Band gap: theory against experiment

### Tl6SI4 (P4/mnc)
| source | value | notes |
|---|---|---|
| LDA | 1.07 eV | calculated |
| HSE06 | 2.34 eV | calculated |
| vdW-DF2 | 1.78 eV | calculated |
| PBE | 1.83 eV | calculated |
| PBEsol | 1.33 eV | calculated |
| r²SCAN0 | 3.08 eV | calculated |
| HISS, on the r²SCAN+rVV10 structure | 2.14 eV | calculated |
| SCAN | 1.88 eV | calculated |
| expt. | 2.04 eV | direct |
| expt. | 2.1 eV | - |

### Cr (Im-3m)
| source | value | notes |
|---|---|---|
| HSE06 | 0.00 eV | calculated |
| r2SCAN | 0.00 eV | calculated |
| LDA | 0.00 eV | calculated |
| PBEsol | 0.00 eV | calculated |
| r²SCANh | 0.00 eV | calculated |
| M06-SX | 0.00 eV | calculated |
| PBE0 | 0.41 eV | calculated |
| PBE | 0.00 eV | calculated |
| expt. | 0 eV | a metal, no gap |

### MgSc2Se4 spinel
| source | value | notes |
|---|---|---|
| mBJ | 1.87 eV | calculated |
| TM | 1.25 eV | calculated |
| r2SCAN | 1.53 eV | calculated |
| LDA | 0.88 eV | calculated |
| PBEsol | 1.00 eV | calculated |
| evGW0@r²SCAN | 2.80 eV | calculated |
| HSE06 | 2.03 eV | calculated |
| PBE | 1.07 eV | calculated |
| expt. | 2.3 eV | powder, optical absorption |

### ThSi2 (P6/mmm)
| source | value | notes |
|---|---|---|
| PBEsol | 0.00 eV | calculated |
| r²SCAN+rVV10 | 0.00 eV | calculated |
| HSE06 | 0.00 eV | calculated |
| PBE | 0.00 eV | calculated |
| GAM | 0.00 eV | calculated |
| LDA | 0.00 eV | calculated |
| r²SCAN+SOC | 0.00 eV | calculated |
| r2SCAN | 0.00 eV | calculated |
| expt. | 0 eV | β, a metal, no gap |

### Li2MgSnSe4 (Pmn21)
| source | value | notes |
|---|---|---|
| r²SCAN+rVV10 | 2.11 eV | calculated |
| HSE06 | 2.64 eV | calculated |
| QSGW with the vertex | 3.53 eV | calculated |
| expt. | 2.62 eV | orthorhombic diamond-like, powder, 300 K, UV-vis-NIR diffuse reflectance |

### tetragonal PbWO4
| source | value | notes |
|---|---|---|
| HSE06 | 4.43 eV | calculated |
| vdW-DF-cx | 3.19 eV | calculated |
| r²SCANh | 4.39 eV | calculated |
| PBEsol | 3.07 eV | calculated |
| WC | 3.08 eV | calculated |
| GW (G0W0@PBEsol) | 4.70 eV | calculated |
| r2SCAN | 3.66 eV | calculated |
| mBJ | 3.75 eV | calculated |
| expt. | 4.7 eV | thermoluminescence and photocurrent |
| expt. | 3.8 eV | optical gap, Urbach fit of room-temperature absorption edge |
| expt. | 3.9 eV | scheelite |
| expt. | 4.3 eV | optical gap, exciton peak from polarized reflectivity |

### LaPd2B2C (I4/mmm)
| source | value | notes |
|---|---|---|
| PBEsol | 0.00 eV | calculated |
| r2SCAN | 0.00 eV | calculated |
| HISS | 0.00 eV | calculated |
| vdW-DF-cx | 0.00 eV | calculated |
| HSE06 | 0.00 eV | calculated |
| r²SCAN+SOC | 0.00 eV | calculated |
| MS-PBEl | 0.00 eV | calculated |
| PBE | 0.00 eV | calculated |
| expt. | 0 eV | LuNi2B2C type, a metal, no gap |

### K2NiF4-type La2NiO4
| source | value | notes |
|---|---|---|
| PBEsol+U | 1.91 eV | calculated |
| GW (G0W0@r²SCAN) | 2.03 eV | calculated |
| PBEsol | 0.00 eV | calculated |
| r²SCAN+rVV10 | 1.15 eV | calculated |
| r2SCAN | 1.12 eV | calculated |
| r²SCAN+U+rVV10 | 1.62 eV | calculated |
| HSE06 | 2.62 eV | calculated |
| PBE | 0.00 eV | calculated |
| expt. | 4.0 eV | K2NiF4 type |

### Sr (Fm-3m)
| source | value | notes |
|---|---|---|
| PBEsol | 0.00 eV | calculated |
| r²SCAN+D3(BJ) | 0.00 eV | calculated |
| SCAN | 0.00 eV | calculated |
| HSE06 | 0.00 eV | calculated |
| vdW-DF-cx | 0.00 eV | calculated |
| LDA | 0.00 eV | calculated |
| HSE03 | 0.00 eV | calculated |
| PBE | 0.00 eV | calculated |
| expt. | 0 eV | a metal, no gap |

### NdFeO3 (Pnma)
| source | value | notes |
|---|---|---|
| r²SCAN+U, with Nd³⁺ and U = 5 eV | 2.68 eV | calculated |
| expt. | 2.06 eV | optical gap, orthorhombic |

### Pb2GeS4 (P21/c)
| source | value | notes |
|---|---|---|
| r²SCAN+rVV10 | 2.18 eV | calculated |
| an optimally tuned hybrid with spin-orbit coupling | 2.73 eV | calculated |
| HSE06 | 2.66 eV | calculated |
| r2SCAN | 2.35 eV | calculated |
| expt. | 2.29 eV | α, monoclinic |

### Na4MgSi2Se6 (C2)
| source | value | notes |
|---|---|---|
| B1WC | 3.78 eV | calculated |
| LDA | 2.64 eV | calculated |
| r²SCANh | 3.88 eV | calculated |
| r2SCAN | 3.30 eV | calculated |
| PBEsol | 2.76 eV | calculated |
| TASK | 4.24 eV | calculated |
| LAK | 3.56 eV | calculated |
| HSE06 | 3.75 eV | calculated |
| expt. | 2.85 eV | monoclinic |